Computed values

With PBE0@PBE, we obtain for Al3Ga2InSb6 (Pm) a computed bandgap energy of 1.93 eV.

With r2SCAN, we obtain for Hf4CN3 (C2/m) (biaxial ε∥ = +3%, (001) plane) a computed bandgap energy of 0.00 eV.

With HSE06@PBE, we obtain for AlGaN2 (P4/mmm) (-1% uniaxial deformation along [001]) a computed bandgap energy of 2.17 eV.

With PBE0@PBE, we obtain for RbSbF6 (R-3) (biaxial ε∥ = -1.2%, (10-10) plane) a computed bandgap energy of 8.30 eV.

With r2SCAN, we obtain for Mo2NbNi (Fm-3m) a computed bandgap energy of 0.00 eV.

With TPSS, we obtain for cubic double perovskite Pb2ScSbO6 a computed bandgap energy of 2.77 eV.

Calculations on cubic CsSnCl3 (Pm-3m) with vdW-DF-cx yield a computed bandgap energy of 0.87 eV. When it is measured, the optical gap is 2.83 eV (at room temperature, by diffuse reflectance, on a powder).

Calculations on AsF5 (I4/m) with HSE06@PBE yield a computed bandgap energy of 5.77 eV.

Calculations on GaIn3P4 (Amm2) (biaxially strained by +1.5% in the (001) plane, cell otherwise fixed) with HSE06@PBE yield a computed bandgap energy of 1.17 eV. Experimentally, In0.75Ga0.25P (P63mc) has a band gap of 1.6 eV (nanostructure, 10 K, photoluminescence assigned to band-to-band emission).

Calculations on TiZrPb2O6 (P4mm) with HSE06 yield a computed bandgap energy of 3.76 eV.

With PBE, we obtain for Sc2AgCuCl8 (P-4) a computed bandgap energy of 2.19 eV.

With HSE06, we obtain for TiZrO4 (P21/m) a computed bandgap energy of 4.57 eV. Experimentally, TiZrO4 (alloy, Pbcn) has a band gap of 3.65 eV (diffuse reflectance at room temperature).